{"formula": "AuCl6Cs2Mn", "sg": "P-3m1, No. 164", "case": "at a pressure of 4 GPa", "xc": "DFT (PBEsol)", "density of states within about 0.2 eV of the Fermi energy [states/eV per atom]": 0.404, "degree of spin polarisation around EF [%]": 62.30, "maximum local spin moment [μB]": 4.134}
{"formula": "Cd3HgS3Se", "sg": "P3m1", "xc": "revPBE", "remark": "doubtful: the gap is so narrow that the bands may be inverted", "mh* (harmonic average over directions) [m0]": 0.130}
{"formula": "lithium manganese(II) phosphate", "sg": "I-4, No. 82", "case": "at the lattice parameters of LiCoPO4", "xc": "DFT (PBEsol)", "remark": "doubtful", "maximum local spin moment [μB]": 4.412, "measured": "unstrained LiMnPO4 (Pnma): ordered moment 4.29 μB (for Mn)"}
{"formula": "O6PbSr2Zr", "sg": "P4/mmm, No. 123", "case": "at the lattice parameters of Ba2ZrPbO6", "xc": "HSE06@PBE", "computed bandgap energy [eV]": 2.71}
{"formula": "Li2Mn9O19", "sg": "C2/m, No. 12", "xc": "PBE+U", "cell length a [Å]": 11.91, "unit-cell edge length b [Å]": 3.822, "c lattice constant [Å]": 15.02, "β (conventional cell) [deg]": 104.9}
{"formula": "rutile tin(IV) oxide", "sg": "P42/mnm, No. 136", "case": "(110) in-plane biaxial strain of +1.2%", "xc": "DFT (PBEsol)", "relative change in the (110) interplanar spacing [%]": -0.449}
{"formula": "Ni2Zn3Ge", "sg": "Fd-3m", "xc": "DFT (PBE)", "volume per atom [Å³/atom]": 13.5}
{"formula": "N2ScY", "sg": "P4/mmm, No. 123", "xc": "PET-OMat-S (machine-learned potential)", "elastic constant C44 [GPa]": 135.5, "νH": 0.195, "longitudinal wave velocity of the polycrystalline aggregate [km s⁻¹]": 8.228, "vt (polycrystal) [km s⁻¹]": 5.065, "ΘD (elastic) [K]": 703.4}
{"formula": "Fe3Mn2Ni3Pt4", "sg": "Amm2, No. 38", "case": "under uniaxial strain of -1.5% in the [001] direction", "xc": "DFT (PBE)", "magnetic moment per atom [μ_B/atom]": 1.58}
{"formula": "δ′-niobium(III) nitride", "case": "(0001) in-plane biaxial strain of +1%", "xc": "DFT (PBEsol)", "remark": "without LO-TO splitting", "top zone-centre optical mode [1/cm]": 653}
{"formula": "FeLa2O6Sc", "sg": "P4/mmm, No. 123", "xc": "DFT-LDA", "density [g/cm³]": 6.777, "average nearest-neighbour interatomic distance [Å]": 2.060, "cell length a [Å]": 3.891, "c lattice constant [Å]": 7.681, "average distance from the Sc site to its 6 nearest neighbors [Å]": 1.967}
{"formula": "ordered Ge0.75Si0.25", "sg": "P63mc, No. 186", "xc": "PET-OMat-S (machine-learned potential)", "minimum optical phonon frequency ω_min at the Γ point (imaginary modes negative) [1/cm]": 52.87}
{"formula": "body-centered cubic elemental rubidium", "xc": "DFT (PBEsol)", "cell length a [Å]": 5.569, "density [g/cm³]": 1.643, "average nearest-neighbour interatomic distance [Å]": 4.823, "measured": "a = 5.58 Å (bcc), density 1.53 g/cm³ (at STP)"}
{"formula": "rock-salt NaBr", "sg": "Fm-3m", "xc": "DFT (PBEsol)", "mh* (harmonic average over directions) [m0]": 0.948}
{"formula": "Bi3GeInTe7", "sg": "P3m1, No. 156", "xc": "r2SCAN meta-GGA", "computed lowest direct bandgap [eV]": 0.726}
{"formula": "Cu2LaMn", "sg": "P4/mmm, No. 123", "xc": "PET-OMat-S (machine-learned potential)", "remark": "not the ground state", "K0 [GPa]": 68}